Calculated properties

Ge3Si5 in Pmm2 by PET-OMat-S (machine-learned potential) → lowest optical phonon frequency at Γ (imaginary shown as negative) 83.10 1/cm
Zn5Mg3S7Se in P3m1, ε_biax = +2% in the (11-20) plane, all other strains zero by DFT (PBEsol) → computed bandgap 1.47 eV
HfCo2Si2 in I4/mmm, external pressure of 8 GPa by DFT (PBE) → lattice parameter along the a axis 3.686 Å, unit cell dimension c 9.528 Å, density 9.046 g cm⁻³, average nearest-neighbour interatomic distance 2.344 Å, shortest Hf–X distance (X in the first shell) 2.847 Å, longest Hf–X distance (X = first-shell neighbor) 3.012 Å
AlGa3PAs3 in R3m, -1% equibiaxial strain in (0001) by DFT (PBEsol) → effective mass of electrons 0.07 m_e
titanium(IV) sulfide (TiS2) in P-3m1 by GFN1-xTB (tight binding) (remark: doubtful: it relaxed to a cell whose proportions differ from the given one's by over 8%; without LO-TO splitting) → ω_max(Γ) 312 1/cm
NbTaP2 in Imm2 by revPBE (remark: without LO-TO splitting) → ω_max(Γ) 392 1/cm
Ni2PdCoGe4 in Pm by SevenNet-0 (machine-learned potential) (remark: without LO-TO splitting) → ω_max(Γ) 258 1/cm
germanium monoselenide (GeSe), two-dimensional (2D) nanosheet, biaxially strained in plane by +1% by PW91 (remark: without LO-TO splitting) → ω_max(Γ) 225 1/cm
HfZrTi2Ge4Si4 in C222, +1.5% uniaxial strain along [010] by DFT-LDA → near-Fermi-level density of states (DOS, window half-width ≈ 0.4 eV) 0.381 states/eV per atom
Zr3Si3N8 in R3, ε_[0001] = +1%, uniaxial by DFT (PBE) → average Poisson strain -0.289 %
TaNb2C3 in C2/m, C2/m order with 44% unlike pairs by WC → near-Fermi-level density of states (DOS, window half-width ≈ 0.4 eV) 0.444 states/eV per atom
Ti3Sr2BaO9 in P-3m1 by HSE06 hybrid DFT → computed bandgap 3.24 eV
Cd2Si2As3Br3 in Cm by rev-vdW-DF2 → lattice parameter along the a axis 19.69 Å, cell parameter along the b axis 3.712 Å, unit cell dimension c 6.605 Å, density 5.184 g cm⁻³, average nearest-neighbour interatomic distance 2.611 Å, conventional unit cell angle β 98.39 degrees
Ni2SiGe in P4/mmm by DFT (PBE) → V/N 12.3 Å³/atom
Zn2SSe in P3m1, +2.4% equibiaxial strain in (0001) by DFT (PBEsol) → lattice strain perpendicular to the (0001) planes -1.488 %
ZnSnS2 in R-3m by AM05 → computed bandgap 0.90 eV
WCo3 in P63/mmc, on the lattice of WRu3 by DFT (PBE) → near-Fermi-level density of states (DOS, window half-width ≈ 0.2 eV) 0.863 states/eV per atom, spin polarisation near the Fermi level -6.59 %, largest on-site spin moment 0.646 μB
PtPdNi2 in C2/m by SevenNet-0 (machine-learned potential) → B_0 207 GPa
NbTiSe3Te in P3m1, -1.5% biaxial strain in the (0001) plane by r2SCAN+rVV10 (remark: doubtful: the average over energy may be far from the value at the Fermi level itself, and can even change the other way) → near-Fermi-level density of states (DOS, window half-width ≈ 0.2 eV) 0.708 states/eV per atom
wurtzite gallium antimonide by DFT (PBEsol) → lowest optical phonon frequency at Γ (imaginary shown as negative) 35.87 1/cm
TaHfSe2Te2, two-dimensional (2D) nanosheet, uniaxial strain of +4% parallel to the shortest primitive vector by DFT (PBE) (remark: doubtful) → WF 4.42 eV
matlockite (PbFCl) in P4/nmm, -1.5% equibiaxial strain in (001) by DFT (PBE) → computed bandgap 3.41 eV [experimental value: unstrained PbFCl (P4/nmm): band gap 5.2 eV (single crystal, reflection spectroscopy)]
ZrHfSe3Te in P3m1, -0.5% equibiaxial strain in (0001) by r2SCAN+D3(BJ) → lattice parameter along the a axis 3.796 Å, unit cell dimension c 12.71 Å, density 6.641 g cm⁻³, average nearest-neighbour interatomic distance 2.707 Å, shortest Se–X distance (X in the first shell) 2.646 Å, longest Se–X distance (X = first-shell neighbor) 2.694 Å
L10 GaTi, +2.4% equibiaxial strain in (001) by SevenNet-0 (machine-learned potential) → lowest optical phonon frequency at Γ (imaginary shown as negative) 155.1 1/cm
InSc2Y2N5 in I4/mmm by DFT (PBE) → V/N 13.2 Å³/atom
TaCrN2 in Pmm2 by PET-OMat-S (machine-learned potential) → B_0 282 GPa
hafnium titanate (HfTiO4) in R-3m by MACE-MPA-0 (machine-learned potential) → V/N 10.1 Å³/atom
Bi3SbTe6 in R3m, -0.5% equibiaxial strain in (001) by PBE+D3(BJ) → unit cell dimension c 60.70 Å, density 7.639 g cm⁻³, average nearest-neighbour interatomic distance 3.079 Å, shortest Sb–X distance (X in the first shell) 3.014 Å, longest Sb–X distance (X = first-shell neighbor) 3.158 Å, lattice strain perpendicular to the (001) planes 0.570 %
MoTiH in Cm, ε_[001] = -3%, uniaxial by DFT (PBE) → near-Fermi-level density of states (DOS, window half-width ≈ 0.2 eV) 0.709 states/eV per atom, Fermi-surface average of v_F 3.595 10⁵ m/s
low cristobalite (silicon dioxide) by DFT (PBE) → V/N 15.3 Å³/atom [experimental value: volume 14.36 Å³/atom (301 K, diffraction)]
NbV3In2B in Fd-3m by DFT (PBE) → enthalpy of formation 0.24 eV per atom
Al2Sc2YN5 in R3m by PET-MAD-S 1.6+D3(BJ) (machine-learned potential) → lowest optical phonon frequency at Γ (imaginary shown as negative) 122.1 1/cm